Calculated properties

Ti<sub>2</sub>V<sub>4</sub>O<sub>13</sub> (C2/m) was studied in DFT (r2SCAN), where its average volume per atom equals 11.7 A^3/atom. Within DFT (r2SCAN), Zr<sub>3</sub>Al<sub>2</sub>Si (C2/c) is found to have a ΔE<sub>f</sub> of -0.68 eV per atom. Within DFT (r2SCAN), LiCuSi<sub>2</sub>B<sub>12</sub> (Cc) is found to have a calculated VBM–CBM gap of 1.52 eV. Within G0W0 from r2SCAN, β-RbNdMo<sub>2</sub>O<sub>8</sub> (remark: 4f levels left out) is found to have a calculated G₀W₀ gap of 6.05 eV. Ti2Os (I4/mmm) was studied in DFT (r2SCAN), where its average volume per atom equals 15.3 A^3/atom. chalcopyrite ZnSiP2 (I-42d) was studied in hybrid DFT (HSE06), where its calculated VBM–CBM gap equals 1.96 eV. Experimentally, it has a band gap of 2.1 eV (chalcopyrite, earlier experiments on single crystals). The (10-11) surface of Ba8Pt3Bi3 (R3) was studied in r2SCAN+rVV10, where its surface energy γ equals 0.61 J/m^2. Within hybrid DFT (HSE06), La3Sc5O12 (Ia-3d) is found to have a ΔE<sub>f</sub> of -3.62 eV per atom. Within hybrid DFT (HSE06), GdAu<sub>15</sub>Se<sub>16</sub> (P2/m) is found to have a calculated VBM–CBM gap of 0.43 eV. Within DFT (r2SCAN), Ta<sub>5</sub>S<sub>2</sub> (I4/mmm) is found to have an average volume per atom of 17.4 A^3/atom. ordered PdHg<sub>0.75</sub>Cd<sub>0.25</sub> (I4/mmm) was studied in DFT (r2SCAN), where its average volume per atom equals 17.3 A^3/atom. Within hybrid DFT (HSE06), Bi<sub>3</sub>AsTe<sub>3</sub> (P2<sub>1</sub>/m) (remark: without spin-orbit coupling) is found to have a calculated VBM–CBM gap of 0.38 eV.